Simulation summary

Task: estimate the r2SCAN+U result for Li2CuO2 (space group C2/m).
Answer: mean atomic volume 9.1 Å^3/atom
In experiments on Li2CuO2 (Immm), the volume is 9.80 Å³/atom (diffraction).

Task: estimate the r²SCAN result for ScZr3In (space group Cmcm, #63).
Answer: mean atomic volume 23.0 Å^3/atom

Task: estimate the r²SCAN result for YAcPuO6 (space group P-31c, #163).
Answer: mean atomic volume 16.6 Å^3/atom

Q: What does r²SCAN give for SrFe4Sb12 (space group Im-3, #204)?
A: The mean atomic volume is 23.1 Å^3/atom.

Q: What does r²SCAN give for Li3GdAs2 (space group P-3m1, #164)?
A: The mean atomic volume is 17.8 Å^3/atom.

Task: estimate the r2SCAN+rVV10 result for Mg3MnTe4 (space group Pmn21, #31).
Answer: mean atomic volume 32.9 Å^3/atom

Q: What does r2SCAN+rVV10 give for BaGa2GeSe6 (space group C2/c, #15)?
A: The mean atomic volume is 29.5 Å^3/atom.

Q: What does r²SCAN give for Nb2Pd9Ga (space group P4/mmm)?
A: The mean atomic volume is 15.1 Å^3/atom.

Q: What does r²SCAN give for ScHf5P6 (space group C2/m, #12)?
A: The mean atomic volume is 17.9 Å^3/atom.

Task: estimate the r²SCAN result for ordered Hf0.5Ti1.5BiAs (space group P3m1, #156).
Answer: mean atomic volume 20.6 Å^3/atom

Q: What does r²SCAN give for Ba3Sr2Pt2 (space group C2/m, #12)?
A: The mean atomic volume is 39.2 Å^3/atom.

Task: estimate the r²SCAN result for Rb3LiHg2F9 (space group P-3m1, #164).
Answer: mean atomic volume 16.1 Å^3/atom

Task: estimate the r²SCAN result for YB3O6 (space group Ibam, #72).
Answer: mean atomic volume 9.8 Å^3/atom

Task: estimate the r2SCAN+rVV10 result for Ni2CuBi4 (space group Cmcm, #63).
Answer: mean atomic volume 22.7 Å^3/atom

Task: estimate the r²SCAN result for CaLaIn (space group P63/mmc, #194).
Answer: mean atomic volume 32.2 Å^3/atom

Task: estimate the r²SCAN result for Hf2TiRh9 (space group P4/mmm).
Answer: mean atomic volume 14.7 Å^3/atom

Q: What does r2SCAN+rVV10 give for ordered CdSnSb1.5As0.5 (space group C2, #5)?
A: The mean atomic volume is 32.7 Å^3/atom.

Q: What does r2SCAN+rVV10 give for WOBr4 (space group I4/m, #87)?
A: The mean atomic volume is 25.9 Å^3/atom.

Task: estimate the r²SCAN result for Ni3Al7 (space group Im-3m).
Answer: mean atomic volume 14.3 Å^3/atom

Task: estimate the r²SCAN result for Sc5NbRu6 (space group Immm, #71).
Answer: mean atomic volume 16.2 Å^3/atom

Q: What does r2SCAN+rVV10 give for La6CSe3S2 (space group C2/m, #12)?
A: The mean atomic volume is 26.0 Å^3/atom.

Q: What does r²SCAN give for Ca2Pt3AuSi4 (space group P-4m2, #115)?
A: The mean atomic volume is 17.8 Å^3/atom.

Task: estimate the r²SCAN result for Sc5Co2Ge (space group I4/mcm, #140).
Answer: mean atomic volume 19.1 Å^3/atom

Task: estimate the r2SCAN+rVV10 result for FeNb2S6 (space group C2/m, #12).
Answer: mean atomic volume 19.2 Å^3/atom